Calculated properties

Formula	Symmetry	Functional	Atomic volume [Å³ per atom]	measured
Al₃PS₆	R3̄, #148	r2SCAN	18.1	-
Sn₂GeCl₆	P2₁/c, #14	r2SCAN+rVV10	26.1	-
Cu₂ZrCl₆	R3̄, #148	r2SCAN+D4	23.0	-
sodium cuprate(III)	C2/m, #12	r2SCAN+rVV10	11.1	volume 11.44 Å³/atom (diffraction)